According to HSE12, Mn3Sn (Fm-3m) (remark: not the ground state) has a density of states within about 0.2 eV of the Fermi energy of 0.456 states/eV per atom, a DOS spin polarization near E_F of -63.53 % and a largest local spin magnetic moment μ_spin of 4.283 μ_B. In the lab, Mn3Sn (P63/mmc) shows an ordered moment of 2.54 μB (single crystal, for Mn, single-crystal neutron diffraction at 300 K). According to r2SCAN, Y2IrPd3 (R-3m) (P = 12 GPa) has an average volume per atom of 17.2 Å³/atom. At the MACE-MPA-0 (machine-learned potential) level, FeB (P-6m2) (-0.75% uniaxial strain along [1-100]) shows an average volume per atom of 8.3 Å³/atom. Experiment gives unstrained FeB (Pnma) a volume of 8.23 Å³/atom (300 K, diffraction). According to SevenNet-0 (machine-learned potential), Ti6Co4Si3Ge3 (Amm2) has an incompressibility of 155 GPa.